First-principles data

## CaRuRhP2 in I-4m2, no. 119
PBEsol results
theoretical energy gap: 0.00 eV

## MgZr3N4 in I4/mmm, no. 139
LDA results
theoretical energy gap: 0.00 eV

## CsLiTeBr6 in P312, no. 149
LDA results
theoretical energy gap: 2.55 eV

## gallium niobate (GaNbO4) in F-43m, no. 216, under uniaxial strain of +0.75% in the [110] direction
PBEsol results
theoretical energy gap: 5.11 eV

## Mo3Cr in Pm-3n, no. 223
M06-SX results
theoretical energy gap: 0.00 eV

## Ga2FeAsS3 in Cm, no. 8
PBEsol+SOC results
remark: not the ground state
theoretical energy gap: 0.00 eV

## CdInAlTe4 in I-4, no. 82, lattice fixed to that of ZnInAlTe4
r2SCAN results
theoretical energy gap: 1.53 eV

## CsCaInBr2Cl4 in C2
HSE06 results
theoretical energy gap: 4.64 eV

## W6GeSi in Pm-3, no. 200
LDA results
theoretical energy gap: 0.00 eV

## ZnGa2STe2Se in P1, no. 1, (100) plane strained biaxially by +1.6%
r²SCAN0 results
theoretical energy gap: 2.58 eV

## ScGa2AlN4 in P-42m, no. 111, (100) plane strained biaxially by -0.8%
mBJ results
theoretical energy gap: 3.73 eV

## BaLuPd2P2 in P-3m1
HSE06 results
theoretical energy gap: 0.00 eV

## YPbGe in Pm, no. 6
r²SCAN+SOC results
theoretical energy gap: 0.00 eV

## Cs2Sr2PBi in P4mm, no. 99
mBEEF results
theoretical energy gap: 1.51 eV

## Sr3Ca3Ag4Zn2 in C2/m, no. 12
HSE06 results
theoretical energy gap: 0.00 eV

## NaLiCdO2 in C2/m, no. 12
HSE06 results
theoretical energy gap: 2.45 eV

## Cs2KAc3Te6 in C2/m, no. 12
PBEsol results
theoretical energy gap: 1.74 eV

## Hf3ZrC4 in I4/mmm, no. 139
HSE06 results
theoretical energy gap: 0.00 eV

## Ag2LaPtGa in I4mm, no. 107
HSE06 results
theoretical energy gap: 0.00 eV

## Si5C in I-4m2, no. 119, (001) plane strained biaxially by +2.25%
HSE06 results
remark: doubtful
theoretical energy gap: 0.26 eV

## magnesium sesquicarbide (Mg2C3) in C2/m, no. 12, (100) plane strained biaxially by +3%
r²SCAN+rVV10 results
theoretical energy gap: 1.26 eV

## BaTiV2O8 in P-3m1
HSE06 results
theoretical energy gap: 3.80 eV

## tetradymite (Te2Bi2S) in R-3m
HISS+SOC results
theoretical energy gap: 0.18 eV
measured: band gap 0.22 eV (polycrystal, from the Seebeck coefficient against temperature)

## HfSn2O6 in P-31m, no. 162
mBJ results
theoretical energy gap: 4.84 eV

## ferroelectric orthorhombic zirconia, (010) plane strained biaxially by +1%
r2SCAN results
theoretical energy gap: 4.35 eV
measured: unstrained ZrO2 (phase not stated): band gap 5.8 eV (indirect)

## In2At3 in I41/amd
LDA results
theoretical energy gap: 0.00 eV

## Ta2NbPd in P4/mmm
vdW-DF-cx results
theoretical energy gap: 0.00 eV

## BiAsO4 in I41/a
LDA results
theoretical energy gap: 2.65 eV

## W2V2CN3 in Cmmm, no. 65, lattice fixed to that of Ti2V2CN3
HISS results
theoretical energy gap: 0.00 eV

## Hf4TaNbC6 in C2/m
optB88-vdW results
theoretical energy gap: 0.00 eV

## V2S3 in R-3c
HISS results
theoretical energy gap: 0.00 eV

## WHf3S8 in P-6m2, no. 187
r²SCAN+rVV10 results
theoretical energy gap: 0.00 eV